Computed values

As measured, ZrC (Fm-3m) has a resistivity of 63.4 μΩ cm (fcc). At the DFT (PBEsol) level, cubic zirconium carbide shows a bulk resistivity at room temperature of 16.1 uOhm cm. At the DFT (PBEsol) level, TiSiC2 (R3m, rhombohedral) shows a cell parameter a of 3.168 angstrom, a cell parameter along the c axis of 15.98 angstrom, a density of 3.584 g/cm3, an average nearest-neighbor distance of 1.927 angstrom, a shortest Si nearest-neighbour distance of 1.900 angstrom and a maximum distance from Si to its first-shell neighbors of 1.918 angstrom. According to r2SCAN meta-GGA, lutetium (P6_3/mmc, hexagonal) (remark: without LO-TO splitting) has a highest Γ-point phonon frequency of 127 1/cm. According to Stillinger-Weber (force field), sphalerite zinc selenide (biaxial ε∥ = +1.5%, (001) plane) has a strain energy Es of 2.996 meV atom⁻¹ and a ⟨σ∥⟩ (tension positive) of 1.426 GPa. According to PBE0@PBE, sinoite (disilicon dinitride oxide) has a calculated Eg of 7.26 eV. At the PET-OMat-S (machine-learned potential) level, CaCd2P2 (P-3m1, trigonal) shows an E_form of -0.58 eV atom⁻¹. At the WC level, AuCuAl2 (P3m1) (remark: doubtful) shows a mean density of states in a window of roughly ±0.2 eV centred on EF of 0.272 states/eV per atom. According to DFT (PBEsol), MgZnSe2 (R-3m, rhombohedral) has a second-order elastic constant C33 of 133.0 GPa, a second-order elastic constant C44 of 33.27 GPa, a ν_VRH of 0.292, a longitudinal wave speed cL in a polycrystal of 4.748 km s⁻¹, a transverse wave speed cT in a polycrystalline solid of 2.574 km s⁻¹ and a Debye temperature ΘD from the average sound velocity of 318.6 K. According to DFT (PBEsol), Hf3MoAl2N2 (P3m1, trigonal) has an E_form of -0.94 eV atom⁻¹. As measured, ZnGeP2 (I-42d) has a = 5.46 Å (chalcopyrite, X-ray diffraction) and a density of 4.04 g/cm³ (chalcopyrite, 298 K). According to DFT (PBEsol), chalcopyrite-type zinc germanium phosphide has a cell parameter a of 5.426 angstrom, a cell parameter along the c axis of 10.71 angstrom, a density of 4.213 g/cm3 and an average nearest-neighbor distance of 2.336 angstrom. At the DFT (PBEsol) level, Li2AuGe (F-43m, cubic) shows a second-order elastic constant C44 of 66.56 GPa and a ν_VRH of 0.287. In experiments on InAs (F-43m), the volume is 27.79 Å³/atom (diffraction). According to revPBE, WZ indium arsenide has an average volume per atom of 30.9 Å³/atom. According to DFT (PBEsol), PtGeO2 (R-3m, rhombohedral) has an E_form of -0.73 eV atom⁻¹. In experiments on unstrained BAs (zinc blende, F-43m), the smallest direct gap is 4.12 eV (300 K, spectroscopic ellipsometry). According to HSE06@PBE, cubic BAs (F-43m) (-1.5% uniaxial strain along [110]) has a calculated Eg (direct) of 3.852 eV. At the DFT (PBEsol) level, Hf3NbC4 (Pm-3m, cubic) shows a density of 11.83 g/cm3, an average nearest-neighbor distance of 2.281 angstrom, a cell parameter a of 4.562 angstrom, a Hf–neighbour distance averaged over the 6 closest atoms of 2.281 angstrom and a Nb–neighbour distance averaged over the 6 closest atoms of 2.281 angstrom. Experimentally, InSb (F-43m) has a shear modulus of 23 GPa (isotropic average). Experimentally, InSb (zincblende, F-43m) has a Young's modulus of 61.9 GPa (isotropic polycrystal average). According to DFT (PBEsol), wurtzite indium antimonide (P6_3mc, hexagonal) has a Voigt–Reuss–Hill shear modulus of 19.84 GPa, a Young's modulus E in the Hill approximation of 51.52 GPa, a second-order elastic constant C11 of 71.20 GPa, a second-order elastic constant C12 of 31.44 GPa, a second-order elastic constant C13 of 23.60 GPa and a second-order elastic constant C33 of 83.49 GPa. When CaF2 (Fm-3m) is measured, the band gap is 12.0 eV (approximate value). According to r2SCAN meta-GGA, CaF2 (Fm-3m) has a calculated Eg of 8.06 eV. At the DFT (PBEsol) level, TiV2CN2 (P-6m2, hexagonal) (fixed TiW2CN2 cell) shows a magnetic moment per atom of 0.23 Bohr magnetons per atom. At the DFT (PBEsol) level, AlB2-type scandium diboride (+3% [11-20]/[0001] shear strain) shows an e-ph coupling constant of 0.305 and an electron MFP at 300 K of 13.66 nm. According to MACE-MPA-0 (machine-learned potential), TiNbC2 (P-3m1, trigonal) has a B0 of 259 GPa. At the DFT (PBEsol) level, Ga2AlP2Sb (I-4m2, tetragonal) shows a B0 of 72 GPa. According to DFT (PBEsol), TaRuCN (P3m1, trigonal) has an E_form of 0.08 eV atom⁻¹. According to PET-OMat-S (machine-learned potential), CaNi2As2 (I4/mmm, tetragonal) has an average volume per atom of 16.7 Å³/atom. At the DFT (PBEsol) level, Sc2AlN3 (P-3m1) (+2% biaxial strain in the (10-10) plane) shows a strain energy Es of 11.73 meV atom⁻¹ and a ⟨σ∥⟩ (tension positive) of 9.049 GPa.